Calculated properties

crystal; space group; case; method; result; measured
Ti12O7; P312; -; r²SCAN; net spin moment 0.00 Bohr magnetons per atom; -
AlVO4; P2/c; no spin; r²SCAN; "crystallographic density D_x 4.32 g/cm^3; cohesive energy per atom 6.07 eV atom⁻¹"; -
Rb2LaClF4; P4/mmm; -; r²SCAN; net spin moment 0.00 Bohr magnetons per atom; -
ZrS2; Pnnm; -; PBE; "crystallographic density D_x 3.75 g/cm^3; decomposition energy (negative if stable) 112 meV atom⁻¹; cohesive energy per atom 5.56 eV atom⁻¹"; "ZrS2 (P-3m1): cohesive energy 5.98 eV per atom (heats of formation); ZrS2 (phase not stated): density 3.87 g/cm³ (hexagonal)"
B3PO3; Amm2; -; r²SCAN; "crystallographic density D_x 2.24 g/cm^3; decomposition energy (negative if stable) 237 meV atom⁻¹; cohesive energy per atom 6.07 eV atom⁻¹"; -
Li2SrAs2; I4/mmm; -; PBE; formation energy -0.85 eV atom⁻¹; -
FrRaBiThO6; P4_2/mmc; -; r²SCAN; volume 17.5 Å³ per atom; -
BaRu2O6; P-31m; -; HSE06; "highest magnetic moment on any atom 1.54 Bohr magnetons; J_s 0.00 T; E(lowest non-FM order) − E(FM) -168 meV per magnetic atom"; -
ZrCu4Cd; F-43m; -; PBE; net spin moment 0.00 Bohr magnetons per atom; -
ScZrN2; R-3m; -; r²SCAN; volume 11.7 Å³ per atom; -
LiBe4B3N6; P-3m1; -; HSE06; calculated minimum direct energy gap 3.27 eV; -
Cs2AuICl6; C2/m; -; r²SCAN; calculated minimum direct energy gap 1.39 eV; -
rubidium dibromoiodate; Pnma; -; r2SCAN+rVV10; "crystallographic density D_x 4.28 g/cm^3; decomposition energy (negative if stable) -54 meV atom⁻¹; cohesive energy per atom 2.40 eV atom⁻¹"; density 3.84 g/cm³ (orthorhombic)
K4CuF5; R-3m; -; r2SCAN+rVV10; formation energy -2.61 eV atom⁻¹; -
chalcopyrite silver aluminum ditelluride; -; gap: HSE06, wavelength: 589, thickness: 500; PBE with spin-orbit coupling, by independent particles and with the shift to HSE06's gap, where absorption reaches 1 per μm; photon energy at α = 1 × 10⁴ cm⁻¹ including spin-orbit coupling (SOC) 2.05 eV; -
dicesium sodium ferricyanide; P2_1/c; -; r²SCAN; volume 19.6 Å³ per atom; volume 19.83 Å³/atom (diffraction)
CaBe2F6; C2; -; HSE06; volume 13.2 Å³ per atom; -
K2CrS2F4; C2/m; -; r2SCAN+rVV10; calculated minimum direct energy gap 1.32 eV; -
Li2BaSiS4; I-42m; -; r2SCAN+rVV10; "crystallographic density D_x 2.94 g/cm^3; decomposition energy (negative if stable) -30 meV atom⁻¹; cohesive energy per atom 4.43 eV atom⁻¹"; -
Lu3ScTe6; C2/m; -; r2SCAN+rVV10; "crystallographic density D_x 6.93 g/cm^3; decomposition energy (negative if stable) 54 meV atom⁻¹; cohesive energy per atom 4.77 eV atom⁻¹"; -
Co6Fe3Ge3O16; Cm; -; r2SCAN+U; volume 10.5 Å³ per atom; -
Zr3SbH; P6_3/mmc; -; r²SCAN; "crystallographic density D_x 7.39 g/cm^3; decomposition energy (negative if stable) 162 meV atom⁻¹; cohesive energy per atom 4.87 eV atom⁻¹; density of states at the Fermi level 1.01 per eV per atom"; -
LiV2O5; Cm; element: Li; r2SCAN+U; energy above hull (E_hull) of the Li-free host framework 43 meV atom⁻¹; -
KCrSe2; Fd-3m; -; r²SCAN; net spin moment 0.75 Bohr magnetons per atom; KCrSe2 (R-3m): saturation moment per atom 0.6825 μB (in a saturating field, 2 K, vibrating-sample magnetometry)